- rhombohedral In2GaAl2P5 (11-20) surface in R3m, 8.0 Å film: r2SCAN0+D4 calculated energy gap 2.93 eV
- orthorhombic Hf2TaNbN4 in Pmm2: GGA-PBEsol calculated energy gap 0.00 eV
- B2 cobalt monoaluminide (110) surface, 5.9 Å film: WC calculated energy gap 0.00 eV [observed: bulk CoAl (Pm-3m): band gap = 0 eV (metallic, no gap)]
- cubic perovskite potassium zinc trifluoride: PBE0@PBE calculated energy gap 6.98 eV
- cubic ordered In0.75Ga0.25P in P-43m: GGA-PBE calculated energy gap 0.61 eV [observed: In0.75Ga0.25P (P63mc): band gap = 1.6 eV (nanostructure, 10 K, photoluminescence assigned to band-to-band emission)]
- BiSbSeTe2, nanosheet: r²SCAN calculated energy gap 1.03 eV
- KO3Cl in Pnma, (100) surface, 13.8 Å film: GGA-PBE calculated energy gap 5.34 eV [observed: bulk KO3Cl (P21/m): band gap = 8.0 eV (reflection and photoemission yield spectra)]
- In2NP in R3m: GGA-PBE calculated energy gap 0.00 eV
- rutile MgF2 in P42/mnm, (001) surface, 7.7 Å film: WC calculated energy gap 6.05 eV [observed: bulk MgF2 (P42/mnm): optical gap = 11.8 eV (single crystal)]
- rhombohedral InGaSSe in R3m, nanosheet, 4 layers: rev-vdW-DF2 calculated energy gap 0.31 eV
- Cu3Au-type MnZn3 (111) surface, 8.8 Å film: DFT-LDA (remark: not the ground state) calculated energy gap 0.00 eV
- rhombohedral diantimony triselenide in R-3m, nanosheet, 1 layer: DFT-LDA calculated energy gap 0.56 eV [observed: bulk Sb2Se3 (phase not stated): band gap = 1.2 eV (direct, approximate value)]
- cubic potassium hexachlorohafnate(IV) in Fm-3m: DFT-LDA calculated energy gap 3.86 eV
- trigonal Al2NP (11-20) surface in P3m1, 8.7 Å film: DFT-LDA calculated energy gap 1.13 eV
- w-BN in P63mc, (11-20) surface, 8.9 Å film: GLLB-SC calculated energy gap 6.61 eV [observed: bulk BN (hexagonal, P63/mmc): band gap = 6.4 eV (approximate)]
- rhombohedral Li2BiAsO6 in R3: B3LYP calculated energy gap 3.22 eV